DFT results

According to HSE06+D3(BJ), monoclinic Au₂SiO₃ [P2₁/m] has a calculated band gap of 2.14 eV. At the rSCAN level, monoclinic RhPtCa₂Si₂ [P2₁/m] (biaxial ε_∥ = +1.5%, (001) plane) shows a calculated band gap of 0.00 eV. According to DFT-PBEsol, orthorhombic AgCo₇ [Fmm2] has a calculated band gap of 0.00 eV. According to HSE06+D3(BJ), monoclinic C₈H₂₀AsLiO₄ [C2/c] (at 12 GPa) has a calculated band gap of 0.90 eV. According to DFT-HSE06, cubic Ba₂NaO₆At [Fm3̄m] (uniaxial strain ε = -2.4% along [001]) has a calculated band gap of 2.91 eV. According to DFT-r2SCAN, orthorhombic VTiO₄ [Pmc2₁] has a calculated band gap of 0.67 eV. According to HISS, orthorhombic Co₃Al₂NiPt₄ [Amm2] has a calculated band gap of 0.00 eV. According to GW (G₀W₀@PBE), cubic TiHfYKO₆ [F4̄3m] (cell parameters taken from KLaHfTiO₆) has a calculated band gap of 3.72 eV. According to DFT-HSE06, trigonal Sn₃Ge₂Si₇ [P3m1] has a calculated band gap of 0.74 eV. According to DD-r2SCANH, thiourea (CH4N2S) [Pnma] (at 8 GPa) has a calculated band gap of 4.95 eV. At the vdW-DF-C09 level, monoclinic SnSe [P2₁/m] shows a calculated band gap of 0.52 eV. Experimentally, SnSe (orthorhombic, Pnma) has a band gap of 0.9 eV. At the HSE06+D3(BJ) level, eriochalcite (H₄CuO₂Cl₂) (at 5 GPa) shows a calculated band gap of 3.22 eV. At the DFT-HSE06 level, Cs3K2AgSb2 [R-3m] shows a calculated band gap of 1.53 eV. At the DFT-HSE06 level, orthorhombic Ru₂SrBaO₆ [Imm2] shows a calculated band gap of 0.00 eV. At the DFT-PBEsol level, orthorhombic Ta₂Sr₂O₇ [Cmc2₁] shows a calculated band gap of 2.88 eV. Measurements on Ta2Sr2O7 (Cmcm) find a band gap of 4.6 eV. According to DFT-HSE06, cubic Co₂ReSi [Fm3̄m] (cell parameters taken from MnCo₂Si) has a calculated band gap of 0.00 eV.